Calculated properties

Task: estimate the PBE result for Si incorporated on the Al sublattice (6-fold site) in delta-Al₃Ni₂ in P3̄m1, trigonal (substitution level 1/18).
Answer: electronic DOS in a window of about ±0.4 eV centered on the Fermi energy 0.272 states/eV per atom

Task: estimate the PBEsol result for the (100) surface of NiSi in Pmmn (8.8 Å film).
Answer: work function 4.86 eV
Experiment gives NiSi (Pnma) a work function of 4.82 eV.

Q: What does optB88-vdW give for a sheet of Ti2Cl3Br3 in Cm (1 layer)?
A: The largest atomic spin magnetic moment is 0.892 μ_B.

Task: estimate the SevenNet-l3i5 (machine-learned potential) result for monoclinic In₂Ga₄PSb₄As in Pm, monoclinic.
Answer: G_VRH 19.89 GPa, Hill-averaged Young's modulus 51.44 GPa, max. Γ phonon freq. (computed cell) 313.9 cm⁻¹, ΔE_mix vs. Pm In₂Ga₄PAs₅ and Pm In₂Ga₄PSb₅ 5.815 meV per atom, Poisson's ratio (Voigt–Reuss–Hill average) 0.293 and Vickers hardness (empirical model) 3.003 GPa

Task: estimate the PET-OMAD-S (machine-learned potential) result for orthorhombic cesium tetrabromoaluminate in Pnma, orthorhombic.
Answer: average volume per atom 37.3 Å³ per atom
In experiments on it, the volume is 38.05 Å³/atom (293 K, diffraction).

Q: What does PBE give for a δ-tungsten mononitride(112̄0) slab in P6̄m2, hexagonal (thickness t = 7.2 Å)?
A: The surface energy σ is 1.78 J/m².

Task: estimate the PBE result for monoclinic GaAlAsP in Pm, monoclinic (remark: doubtful: it includes the strain energy of another functional's geometry).
Answer: E_f -0.46 eV/atom

Task: estimate the r2SCAN result for a NiAs-type chromium antimonide(112̄0) slab (thickness t = 8.0 Å).
Answer: electronic DOS in a window of about ±0.4 eV centered on the Fermi energy 0.498 states/eV per atom, spin polarisation near the Fermi level 45.93 % and largest atomic spin magnetic moment 3.628 μ_B

Q: What does PBE give for a neutral Sn antisite on the Ge site (next to 1 Si and 3 Sn) in monoclinic Sn₃Ge₂Si₁₁ in Cm, monoclinic (48 atoms/cell)?
A: The mean outward displacement of first-shell atoms from the defect site is 0.146 Å and the greatest distance moved by any host atom is 0.159 Å.

Q: What does PBE give for a tetragonal Cd₂ZnTe₃(100) slab in I4̄m2, tetragonal (thickness t = 4.6 Å)?
A: The average nearest-neighbor distance is 2.703 Å, the geometric slab thickness excluding atomic radii is 2.815 Å and the separation of the closest pair of atoms is 2.597 Å.

Task: estimate the MACE-MPA-0+D3(BJ) (machine-learned potential) result for hexagonal perovskite rubidium nickel chloride.
Answer: E_f -1.38 eV/atom

Task: estimate the LDA result for an atomically thin sheet of monoclinic NbMo₂S₃Se₃ in Cm, monoclinic (1 ML).
Answer: electronic DOS in a window of about ±0.2 eV centered on the Fermi energy 0.440 states/eV per atom